Ga₂TeSe (P-3m1), ultrathin sheet, 2 layers by PBE+D3(BJ) -> cleavage energy 0.3 J m⁻²
SiGeO4 (P21), (100) surface, 4.3 Å film by DFT-PBE -> computed minimum direct energy gap 4.701 eV
SnSiO4 (P21/c), (010) surface, 6.8 Å film by PET-OMat-S+D3(BJ) (machine-learned potential) -> surface formation energy 1.3 J m⁻²
strontium manganite (I4/mcm), neutral Mn vacancy, 40-atom cell, from the pure elements by DFT-PBEsol (remark: doubtful) -> defect formation enthalpy ΔH_f 7.4 eV
La₄BiSb (I4mm) by DFT-PBE -> volume per atom 34 A^3/atom
ScBAs₂ (Cm), neutral As vacancy (site 3 of 6), 36-atom cell by DFT-PBE -> mean radial displacement of the defect's first coordination shell (positive outward) 0.637 Å, largest atomic shift in the host crystal 1.536 Å
GaAl2P3 (P3m1), (11-20) surface, 7.7 Å film by revPBE -> VBM depth below vacuum 5.5 eV
RuCoNi₂Ge₄ (Pm) by DFT (r2SCAN) -> near-Fermi-level density of states (DOS, window half-width ≈ 0.4 eV) 0.382 states/eV per atom
HgInGaTe₄ (I-4), Cd atom occupying an In lattice site, 1 in 5 by DFT (LDA) (remark: doubtful: it includes the strain energy of another functional's geometry) -> energy of substitution 0.6 eV
GeBi₂Se₄ (R3m), neutral Bi vacancy (site 2 of 2), 28-atom cell, from the pure elements by r²SCAN+rVV10 (remark: doubtful) -> defect formation enthalpy ΔH_f 1.6 eV
WMoGe₂Si₂ (Amm2), neutral Si vacancy (next to 3 Ge, 3 Mo, 2 Si and 2 W), 36-atom cell by DFT (r2SCAN) -> mean radial displacement of the defect's first coordination shell (positive outward) -0.017 Å, largest atomic shift in the host crystal 0.192 Å
MgZnO₂ (P3m1), neutral Mg vacancy (site 3 of 3), 36-atom cell, from the pure elements by DFT-PBEsol -> defect formation enthalpy ΔH_f 8.5 eV
ZnCdO2 (P4/mmm), (110) surface, 9.0 Å film by LDA+U (remark: doubtful: it includes the strain energy of another functional's geometry) -> surface formation energy 0.6 J m⁻²
(0001) ilmenite cadmium metastannate surface (R-3), 14.8 Å film by DFT-PBE (remark: doubtful: it includes the strain energy of another functional's geometry) -> surface formation energy 0.7 J m⁻²
potassium hexachlorotungstate(IV) (Fm-3m), Tl atom occupying a K lattice site, 1 in 8 by DFT (r2SCAN) (remark: doubtful: it includes the strain energy of another functional's geometry) -> energy of substitution 2.1 eV
alpha-stannous oxide by DFT (LDA) -> volume per atom 17 A^3/atom [expt.: volume 18.13 Å³/atom (296 K, diffraction)]